Task: estimate the DFT (PBEsol) result for Mg3Sb2 (space group P-3m1) (+0.5% uniaxial strain along [0001]).
Answer: volume per atom 25.9 Å³ per atom
Measurements on unstrained Mg3Sb2 (P-3m1) find a volume of 26.18 Å³/atom (diffraction).

Q: What does DFT (PBEsol) give for Ba3SrZnAu (space group Pmm2)?
A: The volume per atom is 39.6 Å³ per atom.